GGA-PBE run on ordered In0.5GaAl0.5O3 (space group Cm), P = 12 GPa finished: V/N = 10.3 Å3/atom
GGA-PBE run on InBi (space group F-43m) (remark: doubtful) finished: density of states within about 0.2 eV of the Fermi energy = 0.117 states/eV per atom
SevenNet-l3i5 (machine-learned potential) run on Br3Cs2HfI3 (space group R3m) finished: V/N = 43.8 Å3/atom
LDA (VWN) run on ErS2 (space group P4/nmm) finished: highest spin magnetic moment among all atomic sites = 2.627 μB
GGA-PBE run on ordered GeHf0.5Ti0.5O3 (space group Fm-3m) finished: calculated bandgap = 1.74 eV
GGA-PBE run on ordered W0.5Mo0.5O3 (space group P4mm) finished: calculated minimum vertical band gap = 0.197 eV
DFT-LDA run on CoNi3Ge4 (space group Pm) finished: density of states within about 0.2 eV of the Fermi energy = 0.332 states/eV per atom
PET-OMat-S (machine-learned potential) run on Cd13Fe (space group C2/m), uniaxially strained by -3% along [010] finished: E_strain = 0.898 meV atom⁻¹, uniaxial stress σ (positive in tension) = -0.397 GPa
PBE+U run on Cr5La3O14Pb (space group P321) finished: E_f = -2.52 eV/atom
GGA-PBE run on O8TiV2W (space group C2/m) finished: density of states within about 0.4 eV of the Fermi energy = 0.516 states/eV per atom, spin polarization near the Fermi level = 73.52 %, highest spin magnetic moment among all atomic sites = 1.501 μB
GGA-PBE run on ordered In0.6Ga0.4Sb0.4As0.6 (space group R3m) finished: E_f = -0.18 eV/atom
GGA-PBE run on lithium arsenide (Li3As) (space group Fm-3m) finished: ε(0) = 22.2
GGA-PBE run on Co2NiSi6 (space group Immm) finished: V/N = 12.9 Å3/atom
revPBE+D3 run on hexagonal rubidium antimonide, uniaxial [1-100] strain of -4.5%, laterally clamped finished: E_strain = 5.927 meV atom⁻¹, uniaxial stress σ (positive in tension) = -0.886 GPa
r²SCAN+D3(BJ)-ATM run on 4H-gallium selenide, ε_biax = -2.4% in the (0001) plane finished: E_strain = 11.75 meV atom⁻¹, mean in-plane stress (negative in compression) = -3.303 GPa
HSE06@PBE run on AlGaInN3 (space group Cc), ε_biax = -1.2% in the (100) plane finished: calculated bandgap = 2.96 eV
GFN1-xTB (tight binding) run on 33R-silicon carbide, uniaxially strained by -2% along [1-100] finished: electron band mass = 0.57 mₑ; vs observed: unstrained SiC (α, P63mc): electron mass 0.6 m_e (averaged effective mass)
GGA-PBE run on vacancy-ordered double perovskite cesium hexachloroplumbate(IV) finished: calculated minimum vertical band gap = 1.345 eV
Stillinger-Weber (force field) run on ordered CdS0.5Se0.5 (space group P3m1), ε_biax = +1.5% in the (0001) plane finished: V/N = 26.8 Å3/atom
DFT-LDA run on Cu3InO2 (space group Cmce) finished: V/N = 15.1 Å3/atom
MS2 run on Be2GaN2Cl (space group P-6m2), on the lattice of Be2LuN2Cl finished: electron band mass = 0.26 mₑ
r²SCAN run on O3SbTi (space group P4mm) (remark: not the ground state) finished: magnetic moment = 0.00 μB/atom
GGA-PBEsol run on AlB3P4 (space group P-43m), uniaxially strained by +1.5% along [111] finished: unit-cell edge length a = 4.801 angstrom, density = 2.752 g cm⁻³, mean nearest-neighbour distance = 2.051 angstrom, shortest P nearest-neighbour distance = 2.023 angstrom, longest P–neighbour distance in the first coordination sphere = 2.243 angstrom
PET-OMAD-S (machine-learned potential) run on zinc-blende BP (space group F-43m) finished: bulk modulus K = 160 GPa; vs observed: bulk modulus 173 GPa
GGA-PBEsol run on α-silicon nitride (space group P31c), ε_biax = -0.75% in the (0001) plane finished: calculated minimum vertical band gap = 4.747 eV; vs observed: unstrained Si3N4 (P31c): optical gap 5.6 eV (powder, diffuse reflectance edge)
mBJ run on β-lithium gallate, ε_biax = +1% in the (010) plane finished: harmonic average of the effective mass of holes over crystal directions = 1.652 mₑ
GGA-PBE run on AlBN3Sc (space group P3m1) finished: electron band mass = 0.87 mₑ
PBE0@PBE run on Ge3SSeTe (space group Cm) finished: calculated bandgap = 1.46 eV
PET-OMat-S (machine-learned potential) run on IrCo2NiSi8 (space group R3m) finished: elastic stiffness coefficient c44 = 50.42 GPa
GGA-PBEsol run on D022 Pd3V finished: density of states within about 0.2 eV of the Fermi energy = 0.833 states/eV per atom, Fermi velocity averaged over the Fermi surface = 2.906 10⁵ m/s, spin polarization near the Fermi level = 20.10 %, highest spin magnetic moment among all atomic sites = 0.321 μB
PBEsol+U run on ordered Hf0.5Ti0.5O2 (space group I41/a) finished: calculated bandgap = 3.52 eV; vs observed: Hf0.5Ti0.5O2 (orthorhombic, Pbcn): optical gap 3.42 eV (nanostructure, nanocrystalline sputtered film, allowed indirect transition, optical transmission)
PET-OMat-S (machine-learned potential) run on ordered In0.875Ga0.125As0.125Sb0.875 (space group Cm) finished: min. optical phonon freq. at Γ (imag. as negative) = 23.93 cm-1